Compound; Space group; Case; Theory; Remark; Result; observed
Fe2Co; I4/mmm; (110) surface, 9.9 Å film; r2SCAN; -; "density of electronic states g(E) within roughly 0.2 eV on either side of the Fermi level 0.524 states/eV per atom; degree of spin polarisation around EF -53.85 %; maximum atom-resolved spin moment 3.078 μ_B"; -
PdLa2As; Cmcm; neutral palladium-on-arsenic antisite (Pd_As), 32 atoms per supercell; PBEsol; -; density of electronic states g(E) within roughly 0.4 eV on either side of the Fermi level 0.680 states/eV per atom; -
PbCd3Se2Te2; Amm2; -; HSE06; -; calculated minimum vertical band gap 2.053 eV; -
niobium; P6_3/mmc; substitutional molybdenum (Mo_Nb) (16-fold site), 1-in-36 replacement; PBEsol; -; density of electronic states g(E) within roughly 0.4 eV on either side of the Fermi level 0.828 states/eV per atom; -
Pt3Ti2S5Se5; Cm; free-standing 2D crystal, number of layers: 1; HSE06+D3(BJ); -; calculated minimum vertical band gap 1.340 eV; -
BiInZr4; Cmmm; -; r2SCAN; -; cell volume per atom 23.1 Å^3/atom; -
stannite Cu2ZnGeSe4; I-42m; Hf substituting for Cu, 1 in 8; MACE-MPA-0+D3(BJ) (machine-learned potential); -; substitution energy E_sub -0.43 eV; -
ordered Mg1.5Zn1.5Ga; Cmcm; -; PBEsol; -; ΔEf -0.09 eV/atom; -
lithium azide; R-3m; (11-20) surface plane, 6.5 Å slab; PBEsol; -; electron affinity (EA) 2.19 eV; -
SrRu2O6; P-31m; (10-11) surface, 13.5 Å film; HSE06; -; calculated band gap 0.00 eV; bulk SrRu2O6 (P-31m): band gap 0.4 eV (single crystal, 10 K, Ru L3 RIXS)
GaAuZr; Pnma; gallium-site lead (Pb_Ga), 1-in-8 replacement; WC; doubtful: it includes the strain energy of another functional's geometry; substitution energy E_sub 1.58 eV; -
enargite-type Cu3SbS4; -; antimony-site tellurium (Te_Sb), 1-in-4 replacement; WC; -; density of electronic states g(E) within roughly 0.4 eV on either side of the Fermi level 0.361 states/eV per atom; -
diiron silicide; P-3m1; iron-site iridium (Ir_Fe) (next to 2 Fe and 6 Si), 1-in-24 replacement; HSE06; doubtful: it includes the strain energy of another functional's geometry; substitution energy E_sub -1.75 eV; -
Ag2PdY3; P4/mmm; -; PBEsol; -; ΔEf -0.52 eV/atom; -
Cd2MgSSe2; Imm2; (100) surface plane, 12.6 Å slab; r2SCAN; -; surface formation energy 0.45 J/m2; -
GaScY; P4/nmm; yttrium-site zirconium (Zr_Y), 1-in-8 replacement; HISS; -; density of electronic states g(E) within roughly 0.4 eV on either side of the Fermi level 0.656 states/eV per atom; -
Pd5Sn; C2/m; (100) surface, 4.1 Å film; HSE06; doubtful: it includes the strain energy of another functional's geometry; surface formation energy 1.48 J/m2; -
ScYN2; I4_1/amd; (001) surface plane, 13.9 Å slab; r2SCAN; -; VBM depth below vacuum 3.35 eV; -
AlCu4Sc5; -; (101) surface slab, thickness ≈ 13 Å, indexed as {510} in the underlying cubic cell; GAM; -; work function Φ 3.51 eV; -
Zr5Al2Sb; Fmmm; neutral Al vacancy, 32-atom cell; PBEsol; doubtful: the average over energy may be far from the value at the Fermi level itself, and can even change the other way; density of electronic states g(E) within roughly 0.4 eV on either side of the Fermi level 1.051 states/eV per atom; -
Hf5SSe8Te; Cm; free-standing 2D crystal, number of layers: 1; HSE06+D3; -; electron affinity (EA) 4.77 eV; -
ScLaC; Pmmn; (010) surface plane, 13.7 Å slab; r2SCAN; -; surface formation energy 0.91 J/m2; -
MoTa4; I4/mmm; (001) surface plane, 8.2 Å slab; HSE06; doubtful: it includes the strain energy of another functional's geometry; surface formation energy 3.02 J/m2; -
Hf3Ir3Co3Al2In; Imm2; -; SevenNet-0 (machine-learned potential); -; cell volume per atom 15.5 Å^3/atom; -
tetragonal perovskite strontium hafnate; -; hafnium-site zirconium (Zr_Hf), 1-in-8 replacement; SevenNet-l3i5 (machine-learned potential); -; substitution energy E_sub 0.81 eV; -
V3TiN4; Pm-3m; -; r2SCAN; -; K0 325 GPa; -
Te2O3ClF; P1; -; r2SCAN+D3(BJ); -; ΔEf -1.28 eV/atom; -
AlFe5Mn2; I4/mmm; -; HSE06; doubtful: the run may have ended in a false, metastable or unconverged electronic or spin state; "density of electronic states g(E) within roughly 0.2 eV on either side of the Fermi level 0.333 states/eV per atom; degree of spin polarisation around EF -49.52 %; maximum atom-resolved spin moment 2.838 μ_B"; -
Cu2La; -; (110) surface slab, approximately 13 Å thick, with Ge on the outermost Cu sites; PBEsol; -; calculated band gap 0.00 eV; -
ordered GaSe0.75S0.25; Cm; free-standing 2D crystal, N = 2 layers; r2SCAN+D3(BJ); doubtful; electron affinity (EA) 3.77 eV; -
InAl4As3Sb2; Imm2; (010) surface, 8.4 Å film; HSE12s; -; VBM depth below vacuum 5.35 eV; -
ordered Ga0.75Al0.25N; R3m; -; HSEsol+SOC; -; calculated minimum vertical band gap 3.391 eV; Ga0.75Al0.25N (alloy, P63mc): band gap 3.95 eV (film, 106 nm, 300 K, spectroscopic ellipsometry)